{"compound": "Ti3SrBa2O9", "space_group": "P3m1, No. 156", "method": "HSE", "calculated band gap [eV]": 3.84}
{"compound": "RbKBi2O4", "space_group": "C2", "method": "GGA-PBE", "volume [Å³/atom]": 21.7}
{"compound": "NbWCr2N2", "space_group": "P4/nmm", "system": "+0.75% biaxial strain in the (100) plane", "method": "GGA-PBE", "volume [Å³/atom]": 11.1}
{"compound": "TlEuSSe", "space_group": "R3m, No. 160", "method": "GGA-PBE", "density [g/cm³]": 6.681, "mean distance to the nearest neighbour [Å]": 2.973, "lattice constant a [Å]": 4.250, "lattice constant c [Å]": 22.28, "mean distance from the Eu site to its 6 nearest neighbours [Å]": 2.904}
{"compound": "Mo2WS4Se2", "space_group": "P3m1, No. 156", "system": "under uniaxial strain of +2.25% in the [1-100] direction", "method": "GGA-PBE", "calculated smallest direct gap [eV]": 0.809}
{"compound": "Lu2YScO6", "space_group": "R32, No. 155", "system": "6 GPa", "method": "r²SCAN", "calculated band gap [eV]": 3.41}
{"compound": "NiPtSi", "space_group": "F-43m, No. 216", "method": "DFT-LDA", "lowest optical phonon at the zone centre (negative if imaginary) [cm⁻¹]": 214.2}
{"compound": "C15 Zn2Zr", "space_group": "Fd-3m, No. 227", "method": "GGA-PBEsol", "volume [Å³/atom]": 16.1, "experiment": "volume = 16.86 Å³/atom (diffraction)"}
{"compound": "Al3Pt", "space_group": "R-3m, No. 166", "method": "LAK", "remark": "doubtful: it includes the strain energy of another functional's geometry", "formation energy [eV/atom]": -0.41}
{"compound": "zero-dimensional perovskite tetracesium lead hexabromide", "method": "GGA-PBE", "density [g/cm³]": 4.047, "mean distance to the nearest neighbour [Å]": 3.308, "lattice constant a [Å]": 14.05, "lattice constant c [Å]": 17.54, "mean distance from the Br site to its first shell of neighbours [Å]": 3.069, "experiment": "a = 13.722, c = 17.299 Å (293 K, diffraction)"}
{"compound": "GaScN2", "space_group": "R-3m, No. 166", "method": "GGA-PBE", "static dielectric constant": 53.3}
{"compound": "Cu2Be", "space_group": "Fd-3m, No. 227", "method": "GGA-PBEsol", "lowest optical phonon at the zone centre (negative if imaginary) [cm⁻¹]": -132.6}
{"compound": "HfCrNO", "space_group": "R3m", "method": "GGA-PBE", "formation energy [eV/atom]": -1.55}
{"compound": "PdNiSn2", "space_group": "P-3m1", "method": "GGA-PBEsol", "lowest optical phonon at the zone centre (negative if imaginary) [cm⁻¹]": 136.0}
{"compound": "Sn2GeSe6", "space_group": "P-31m, No. 162", "system": "biaxially strained by +2.4% in the (0001) plane, cell otherwise fixed", "method": "rev-vdW-DF2", "lowest optical phonon at the zone centre (negative if imaginary) [cm⁻¹]": 50.42}
{"compound": "15R-carborundum", "system": "(0001) plane strained biaxially by -1%", "method": "r²SCAN", "mean electron effective mass [m_e]": 0.35, "experiment": "unstrained SiC (15R, R3m): electron mass = 1 m_e"}
{"compound": "Ga2InY3N6", "space_group": "P3m1, No. 156", "method": "GGA-PBEsol", "formation energy [eV/atom]": -0.86}
{"compound": "PbGeMo2Te6", "space_group": "R3", "method": "rev-vdW-DF2", "net magnetic moment [μB/atom]": 0.41}
{"compound": "Pd2MnSb", "space_group": "P4/mmm, No. 123", "system": "magnetic moments reversed on every other (100) plane", "method": "GGA-PBE", "density [g/cm³]": 9.583, "mean distance to the nearest neighbour [Å]": 2.830}
{"compound": "gallium(I) chloride", "space_group": "R-3m, No. 166", "method": "PBE+D2", "calculated smallest direct gap [eV]": 2.009}
{"compound": "Sn2Hg4Se3Te3", "space_group": "Cm", "method": "GGA-PBEsol", "density [g/cm³]": 8.856, "mean distance to the nearest neighbour [Å]": 2.873, "lattice constant a [Å]": 7.243, "lattice constant b [Å]": 12.55, "lattice constant c [Å]": 7.246, "β of the conventional cell [°]": 109.2}
{"compound": "SnSi3O8", "space_group": "Immm, No. 71", "method": "r2SCAN+D3(BJ)-ATM", "remark": "without LO-TO splitting", "highest zone-center phonon frequency [cm-1]": 951}
{"compound": "AlGa3PAs3", "space_group": "Cm, No. 8", "method": "HSE06@PBE", "calculated smallest direct gap [eV]": 1.412}
{"compound": "Ir2MgO4", "space_group": "Fd-3m, No. 227", "method": "GGA-PBEsol", "remark": "doubtful", "hole mass (harmonic mean over directions) [m_e]": 6.310}